Simulation summary

PET-MAD-S 1.6 (machine-learned potential) predicts that BiLuO₃ (space group No. 161) has an atomic volume of 15.0 Å^3/atom.

DFT-LDA gives InSb (indium(III) antimonide) (space group No. 129) an atomic volume of 27.0 Å^3/atom. Experimentally, InSb (F-43m) has a volume of 33.85 Å³/atom (diffraction).

HSE06 hybrid DFT gives MgAgP (space group No. 129) an atomic volume of 17.7 Å^3/atom.

r2SCAN meta-GGA predicts that NbMo4 (space group R-3m) has an atomic volume of 16.0 Å^3/atom.

PET-MAD-S 1.6 (machine-learned potential) predicts that Mg3Pd4In2 (space group P-3m1) has an atomic volume of 16.9 Å^3/atom.

DFT (PBEsol) gives Cd₂ZnS₃ (space group No. 44) an atomic volume of 22.8 Å^3/atom.

r2SCAN meta-GGA predicts that Mg6SO3Se2 (space group P1) has an atomic volume of 17.3 Å^3/atom.

r²SCAN+D3(BJ) predicts that Sc2S3 (space group R-3) has an atomic volume of 21.4 Å^3/atom.

r2SCAN meta-GGA gives BaHfIrAl (space group No. 216) an atomic volume of 20.4 Å^3/atom.

r2SCAN meta-GGA predicts that Z-phase TaCrN (space group P4/nmm) has an atomic volume of 11.0 Å^3/atom.

BEEF-vdW gives HfTiAuCu (space group No. 99) an atomic volume of 17.2 Å^3/atom.

r2SCAN meta-GGA predicts that NaLi2ScP2 (space group P-3m1) has an atomic volume of 16.8 Å^3/atom.

r²SCAN+rVV10 gives AgAl4 (space group R-3m) an atomic volume of 16.1 Å^3/atom.

MEAM (force field) gives CoCu₅ (space group No. 123) an atomic volume of 11.7 Å^3/atom.

PET-OMat-S (machine-learned potential) predicts that Li₂O (lithia) (space group No. 136) ((110) plane strained biaxially by -3.6%) has an atomic volume of 9.0 Å^3/atom. Experimentally, unstrained Li2O (Fm-3m) has a volume of 8.26 Å³/atom (diffraction).

HSE06 hybrid DFT predicts that Mn₂GaGe (space group No. 107) has an atomic volume of 17.2 Å^3/atom.